DFT results

Task: estimate the DFT-HSE06 result for trigonal VTi₂Si₂C₅ (space group P3m1, #156) (-1.5% biaxial strain in the (11-20) plane).
Answer: calculated E_g 0.00 eV

Task: estimate the DFT-PBEsol result for orthorhombic Fe₃Pd (space group Immm, #71).
Answer: calculated E_g 0.00 eV

Task: estimate the DFT (LDA) result for rhombohedral CsClF₆ (space group R3̄, #148).
Answer: calculated E_g 3.41 eV

Task: estimate the GW (G0W0 from r2SCAN) result for tetragonal SrCuTeF (space group P4/nmm, #129).
Answer: calculated E_g 2.42 eV

Q: What does DFT-r2SCAN give for orthorhombic Ca₃Y (space group Cmmm, #65) (at 4 GPa)?
A: The calculated E_g is 0.00 eV.

Task: estimate the HLE16 result for rhombohedral Zn₆S₅Se (space group R3m, #160).
Answer: calculated E_g 3.03 eV

Task: estimate the DFT-HSE06 result for CsHg2InTe4 (space group I222).
Answer: calculated E_g 2.16 eV

Q: What does r2SCAN+rVV10 give for triclinic C₁₆H₈F₆O₆S₂ (space group P1̄, #2) (at 0.5 GPa)?
A: The calculated E_g is 2.07 eV.

Q: What does DFT-HSE06 give for monoclinic Zn₄SiGe₃O₁₂ (space group Cm, #8) (+2% biaxial strain in the (010) plane)?
A: The calculated E_g is 4.71 eV.

Q: What does DFT-PBEsol give for hexagonal Pt₂Si₃ (space group P6₃/mmc, #194) (+1% biaxial strain in the (10-10) plane)?
A: The calculated E_g is 0.00 eV.

Q: What does HSEsol give for Mg7P3 (space group P63mc)?
A: The calculated E_g is 0.00 eV.

Q: What does MN12-SX give for orthorhombic MgHgZn₂Te₄ (space group Amm2, #38) (+2% biaxial strain in the (010) plane, other dimensions held)?
A: The calculated E_g is 1.17 eV.

Task: estimate the DFT (LDA) result for C22H8NiO6S12 (space group P21/c) (at 1.5 GPa) (remark: doubtful: the cell isn't fully relaxed).
Answer: calculated E_g 0.53 eV

Measurements on ZnO2 (Pa-3) find a band gap of 4.6 eV (nanostructure, optical absorption).
Task: estimate the RS-DDH result for ZnO2 (space group Pa-3) (+3% uniaxial strain along [111], other dimensions held) (remark: doubtful: the k-points may have missed a band edge, or a crossing of bands).
Answer: calculated E_g 5.02 eV

Q: What does LDA+U give for AlInCr2O8 (space group P-3m1)?
A: The calculated E_g is 1.76 eV.

Q: What does DFT-PBEsol give for tetragonal LaCdIn₂Al₄ (space group P4/mmm, #123) (+1.5% uniaxial strain along [110])?
A: The calculated E_g is 0.00 eV.

Task: estimate the DFT-r2SCAN result for cubic BaCaSc₄O₈ (space group F4̄3m, #216).
Answer: calculated E_g 3.88 eV

Q: What does PBEsol+DMFT give for hexagonal PtNi₃Si₂ (space group P6̄m2, #187)?
A: The calculated E_g is 0.00 eV.

Task: estimate the DFT-r2SCAN result for monoclinic MgZnBiSbN₄ (space group Pc, #7) (+2% biaxial strain in the (001) plane).
Answer: calculated E_g 1.31 eV

Task: estimate the DFT-PBEsol result for tetragonal Ta₄Ni (space group I4/m, #87).
Answer: calculated E_g 0.00 eV

Measurements on unstrained FeSi (cubic, P213) find a band gap of 0.06 eV (approximate, below 100 K; gap closes at higher temperature).
Q: What does M06-SX give for epsilon-FeSi (space group P2₁3, #198) (+1.5% uniaxial strain along [110]) (remark: doubtful: the k-points may have missed a band edge, or a crossing of bands)?
A: The calculated E_g is 2.12 eV.

Task: estimate the optPBE-vdW result for tetragonal Ba₂Al₇Sn (space group P4̄m2, #115).
Answer: calculated E_g 0.00 eV

Task: estimate the DD-RSH-CAM result for rhombohedral Ag₃TaSSe₃ (space group R3m, #160).
Answer: calculated E_g 3.21 eV

Task: estimate the DFT-r2SCAN result for rhombohedral AlB₆N₇ (space group R3, #146).
Answer: calculated E_g 4.52 eV